r2SCAN+rVV10 predicts that trigonal GaYI (P-3m1) has an atomic volume of 28.7 Å3/atom. HSE06 hybrid DFT predicts that triclinic W4Ba11O23 (P1) has an atomic volume of 17.2 Å3/atom. r2SCAN meta-GGA predicts that monoclinic MoBa3O6 (P2_1/c) has an atomic volume of 16.9 Å3/atom. r2SCAN meta-GGA gives orthorhombic Ti2ZrS (Cmcm) an atomic volume of 16.4 Å3/atom. r2SCAN+rVV10 gives tetragonal LiRbS (P4/nmm) an atomic volume of 23.1 Å3/atom. In the lab, it shows a volume of 23.67 Å³/atom (diffraction). r2SCAN meta-GGA predicts that B2 CoGa (Pm-3m) (no spin) has an atomic volume of 11.5 Å3/atom. As measured, CoGa (Pm-3m) has a volume of 11.92 Å³/atom (diffraction). r2SCAN+rVV10 gives CaSc4O6 (Cmcm) an atomic volume of 11.5 Å3/atom. r2SCAN meta-GGA predicts that rhombohedral barium hexafluoroiridate(IV) (R-3) has an atomic volume of 14.3 Å3/atom. Experimentally, it has a volume of 14.38 Å³/atom (293 K, diffraction). r2SCAN meta-GGA predicts that rocksalt scandium nitride (NM calculation) has an atomic volume of 11.4 Å3/atom. As measured, ScN (Fm-3m) has a volume of 10.94 Å³/atom (diffraction). r2SCAN meta-GGA predicts that tetragonal Ga4Co3Mn (P4/mmm) has an atomic volume of 12.2 Å3/atom. r2SCANh gives cubic HgCs2Te (Fm-3m) an atomic volume of 45.5 Å3/atom. r2SCAN+rVV10 predicts that tetragonal Ga3GeAs4 (I-42m) has an atomic volume of 23.3 Å3/atom. r2SCAN meta-GGA predicts that monoclinic Ti6C5 (C2/m) has an atomic volume of 11.0 Å3/atom. r2SCAN meta-GGA gives tetragonal InMg2CuS4 (I-42m) an atomic volume of 21.9 Å3/atom. HSEsol predicts that triclinic Al8Cd8Sb7AsTe8 (P1) has an atomic volume of 30.6 Å3/atom. r2SCAN meta-GGA predicts that orthorhombic PdLu3 (Pnma) has an atomic volume of 25.8 Å3/atom. HSE06 hybrid DFT gives rhombohedral Ti4YLa3O14 (R-3m) an atomic volume of 12.5 Å3/atom. r2SCAN meta-GGA gives Cu72InSi23 (P-6m2) (no spin) an atomic volume of 11.7 Å3/atom. r2SCAN meta-GGA predicts that rhombohedral Ga3ZnNi4 (R3) has an atomic volume of 12.2 Å3/atom. r2SCAN+rVV10 gives Ca2BiCrO6 (Cmc21) an atomic volume of 14.3 Å3/atom. HSE06 hybrid DFT gives tetragonal Cr8Fe3MgO16 (P-4m2) an atomic volume of 10.4 Å3/atom. r2SCAN+U predicts that monoclinic TiAlFeO5 (C2/m) has an atomic volume of 10.9 Å3/atom. r2SCAN meta-GGA predicts that cubic Ta4C3N (Pm-3m) has an atomic volume of 11.0 Å3/atom. r2SCAN+rVV10 predicts that orthorhombic CdHgAsBr (Pmma) has an atomic volume of 30.4 Å3/atom.